DFT results

GFN1-xTB (tight binding) run on tetragonal In₆P₅As (P4̄m2, #115) finished: elastic constant C44 = 29.16 GPa, Poisson's ratio (Hill average) = 0.343, Vickers hardness (empirical estimate) = 3.454 GPa, longitudinal speed of sound in a polycrystal = 4.493 km/s, transverse speed of sound in a polycrystal = 2.197 km/s, elastic Debye temperature = 245.4 K
hybrid DFT (HSE06) run on orthorhombic Ga₂NSb (Pmc2₁, #26), -1.2% uniaxial strain along [100] finished: calculated band gap = 0.00 eV
DFT (LDA) run on triclinic WRu (P1̄, #2) finished: density of states within about 0.4 eV of the Fermi level = 0.789 states/eV per atom, Drude plasma energy (mean over directions) = 5.372 eV, resistivity times mean free path, ρλ (mean over directions) = 9.824 10⁻¹⁶ Ω m²
hybrid DFT (HSE06) run on MgScCu2 (Fm-3m) finished: volume = 16.5 Å³/atom
hybrid DFT (HSE06) run on orthorhombic Cu₃VS₂Te₂ (Cmm2, #35) finished: calculated band gap = 1.29 eV
BEEF-vdW run on triclinic MnScAlS₂Se₂ (P1, #1) finished: electron effective mass = 2.51 m_e
rVV10+SOC run on hexagonal MoNbS₂Se₂ (P6̄m2, #187) finished: density of states within about 0.2 eV of the Fermi level = 0.596 states/eV per atom
SevenNet-l3i5+D3(BJ) (machine-learned potential) run on LuScO2BrCl (Pmm2) finished: volume = 20.4 Å³/atom
DFT (PBEsol) run on rhombohedral ZnSe (R3m, #160), +2% biaxial strain in the (0001) plane, other dimensions held (remark: without LO-TO splitting) finished: highest zone-center phonon = 225 cm-1 [experiment: unstrained ZnSe (zinc blende, F-43m): highest zone-centre phonon = 205 cm⁻¹ (powder, 300 K, Raman scattering)]
DFT (PBEsol) run on tetragonal Ba₂OTe (P4/nmm, #129) finished: volume = 30.9 Å³/atom [experiment: volume = 31.49 Å³/atom (200 K, diffraction)]
DFT (PBEsol) run on WC-type MoN (P-6m2) (remark: without LO-TO splitting) finished: highest zone-center phonon = 510 cm-1
DFT (PBEsol) run on monoclinic ordered LiGaS₁.₅Se₀.₅ (C2, #5), +2.25% shear strain between [001] and [010] finished: lowest optical phonon at the zone centre (negative if imaginary) = 90.43 cm⁻¹, mean electronic relative permittivity = 5.296, long-wavelength refractive index (mean over directions) = 2.301